r2SCAN+D3(BJ) run on Ne (space group Fm-3m), at 4.5 GPa (remark: doubtful) finished: m_h* (harmonic average over directions) = 3.425 m0
DFT-PBEsol run on tetragonal Ti3Co5Al2 (space group P4/mmm), (001) in-plane biaxial strain of +2.4% (remark: doubtful) finished: net magnetic moment μ = 0.05 Bohr magnetons per atom
DFT-r2SCAN run on orthorhombic Hf4N (space group Cmce), at 7.5 gigapascals finished: cell length a = 6.287 Å, b = 11.05 Å, unit cell dimension c = 5.052 Å, density ρ = 13.78 g/cm^3, average distance from each atom to its closest neighbor = 2.195 Å, smallest first-neighbour distance of nitrogen = 2.188 Å
DFT-PBEsol run on orthorhombic Cu2TiSe2Te (space group Imm2), (001) in-plane biaxial strain of +1.5% (remark: doubtful: the gap is so narrow that the bands may be inverted) finished: m_h* (harmonic average over directions) = 0.454 m0
WC run on monoclinic Sc5HfN5 (space group C2/m), at 6 gigapascals finished: DOS near E_F (about ±0.4 eV) = 0.278 states/eV per atom
GFN1-xTB (tight binding) run on 2H-NbS2, +0.75% [1-100] uniaxial strain (remark: doubtful: it relaxed to a cell whose proportions differ from the given one's by over 8%) finished: DOS near E_F (about ±0.2 eV) = 1.382 states/eV per atom, strain energy per atom = -0.590 meV atom⁻¹, longitudinal stress in uniaxial tension (+) or compression (−) = -0.085 GPa
DD-RSH-CAM run on tetragonal Ag2MgSiO4 (space group I-4), at 4 gigapascals finished: calculated bandgap energy = 3.78 eV
LDA+SOC run on tetragonal RhAl2Cu2 (space group P4/m), (001) in-plane biaxial strain of -1.5%, no out-of-plane cell relaxation finished: calculated bandgap energy = 0.00 eV
DFT-PBEsol run on orthorhombic Cr5Fe3 (space group Cmmm) finished: spin polarization P close to the Fermi level = 26.26 %, MCA energy (positive for easy-axis anisotropy) = 0.024 meV atom⁻¹, volumetric magnetocrystalline anisotropy K_mc (positive for easy axis, negative for easy plane) = 0.345 MJ/m³, orbital magnetic moment μ_L of the most magnetic species = 0.034 μB, G_H = 119.2 GPa, aggregate Young's modulus Y (VRH) = 309.5 GPa
PET-OMat-S (machine-learned potential) run on tetragonal Mg4Pt3Zn (space group P4/mmm) finished: C44 = 69.44 GPa, isotropic Poisson ratio (VRH) = 0.315, longitudinal sound speed in the polycrystalline material = 4.076 km/s, speed of sound (shear waves, polycrystal) = 2.119 km/s, Debye temperature Θ_D from the average sound velocity = 278.8 K
DFT (LDA) run on orthorhombic MnFeCo2Ni4 (space group Pmm2), (001) in-plane biaxial strain of -1.5% finished: net magnetic moment μ = 1.37 Bohr magnetons per atom
MACE-MPA-0 (machine-learned potential) run on L10 PdFe (remark: not the ground state) finished: heat of formation = -0.05 eV per atom
DFT-PBEsol run on triclinic Ag2Al2S2TeSe (space group P1), P1 ordered phase, 58% dissimilar pairs finished: calculated bandgap energy = 0.31 eV
r2SCAN+rVV10 run on monoclinic Sn4AtI7 (space group Cm), lattice fixed to that of Pb4AtI7 finished: CBM effective mass = 0.33 m0
rVV10 run on triclinic C20H17ClN2O4 (space group P1), at 4 gigapascals (remark: doubtful) finished: CBM effective mass = 4.67 m0
SOGGA run on monoclinic V2MoO8 (space group C2/m), at 6 gigapascals finished: DOS near E_F (about ±0.4 eV) = 0.155 states/eV per atom
MACE-MPA-0 (machine-learned potential) run on TiTaWCo (space group F-43m) finished: K_0 = 216 GPa
PBEsol+DMFT run on RuTi2O6 (space group P312), -1.5% biaxial strain in the (0001) plane finished: calculated bandgap energy = 0.00 eV
SevenNet-l3i5 (machine-learned potential) run on rhombohedral Pb7S5Se2 (space group R-3m), at 2 gigapascals finished: average volume per atom = 26.9 Å3/atom
DFT-HSE06 run on trigonal PbAs2O6 (space group P-31m), lattice fixed to that of PbV2O6 finished: calculated bandgap energy = 3.35 eV
r2SCAN-L run on trigonal CaRh2S6 (space group P-31m) (remark: doubtful: the average over energy may be far from the value at the Fermi level itself, and can even change the other way) finished: DOS near E_F (about ±0.2 eV) = 0.462 states/eV per atom
DFT-r2SCAN run on monoclinic ordered GeTe0.5S1.5 (space group C2), +1% [010] uniaxial strain finished: CBM effective mass = 0.80 m0
DFT-HSE06 run on β-MoGe2 (space group I4/mmm), -1.2% biaxial strain in the (100) plane finished: calculated bandgap energy = 0.00 eV; vs lab value: unstrained MoGe2 (phase not stated): band gap 0 eV (metallic, no gap)
DFT-PBEsol run on monoclinic Fe3Co4Pd (space group Pm), (001) in-plane biaxial strain of +1.5%, no out-of-plane cell relaxation finished: net magnetic moment μ = 1.89 Bohr magnetons per atom
r2SCAN+SOC run on rhombohedral Hf2Nb2WC5 (space group R3m), (0001) in-plane biaxial strain of -0.8% finished: DOS near E_F (about ±0.2 eV) = 0.256 states/eV per atom
DFT-HSE06 run on FeSn2 (space group Fddd), spins alternating (010) planes finished: DOS near E_F (about ±0.4 eV) = 0.336 states/eV per atom, highest spin magnetic moment among all atomic sites = 3.029 μB, E − E_FM (reference started ferromagnetic) = 260.3 meV per Fe atom; vs lab value: FeSn2 (I4/mcm): ordered moment 1.7 μB (for Fe, at 5 K)
DFT-PBEsol run on monoclinic Sb2SSe2 (space group Cc) finished: K_0 = 14 GPa
WC run on MgHgZn3S5 (space group Imm2) finished: heat of formation = -0.92 eV per atom
DFT-r2SCAN run on In2Ga3Al3As8 (space group P3m1), P3m1 order with 40% unlike pairs finished: energy difference ΔE with respect to the P3m1 arrangement having 20% dissimilar-atom pairs = -0.122 meV atom⁻¹
evGW0@r2SCAN run on monoclinic Ag2ZnSiSSe3 (space group Cm), (001) in-plane biaxial strain of +1.2% finished: calculated minimum direct band gap = 1.873 eV
DFT-r2SCAN run on CsCl-type CoFe, (110) in-plane biaxial strain of +1.5% finished: average in-plane stress (tensile positive) = 5.894 GPa
r2SCAN+rVV10 run on Al3PSeS2 (space group Cm) finished: density ρ = 2.623 g/cm^3, average distance from each atom to its closest neighbor = 2.298 Å, cell length a = 6.358 Å, b = 9.899 Å, unit cell dimension c = 6.009 Å, cell angle beta (conventional cell) = 121.4 °